Calculated properties

In experiments on AgInSe2 (I-42d), the volume is 27.27 Å³/atom (diffraction).
Q: What does r2SCAN+rVV10 give for AgInSe2 in R-3m?
A: The mean atomic volume is 22.2 A^3/atom.

Task: estimate the r2SCAN+rVV10 result for OsGe₂ in Cmce.
Answer: mean atomic volume 15.8 A^3/atom

Q: What does r²SCAN give for Tl₁₂SiO₄(TeO₃)₄ in I4̄3m?
A: The mean atomic volume is 20.8 A^3/atom.

Q: What does r²SCAN give for Tl₂HfO₃ in Cmcm?
A: The mean atomic volume is 18.7 A^3/atom.

Task: estimate the r²SCAN result for Bi₂(SO₄)₂(S₂O₃) in Cc.
Answer: mean atomic volume 14.6 A^3/atom

Q: What does r²SCAN give for LaIrIn in P6₃/mmc?
A: The mean atomic volume is 24.2 A^3/atom.

Q: What does r²SCAN give for Ga₃O₄ in P6₃mc?
A: The mean atomic volume is 11.6 A^3/atom.

Q: What does r2SCAN+rVV10 give for NiAuBi3 in P21/m?
A: The mean atomic volume is 24.4 A^3/atom.